formula; experiment; theory; length of lattice vector a [Å]; unit-cell edge length b [Å]; length of lattice vector c [Å]
Sr2PbO4-type cadmium orthostannate; a = 5.546, b = 9.888, c = 3.193 Å (diffraction, on the paper's own axes); r²SCAN+D4; 5.576; 9.895; 3.192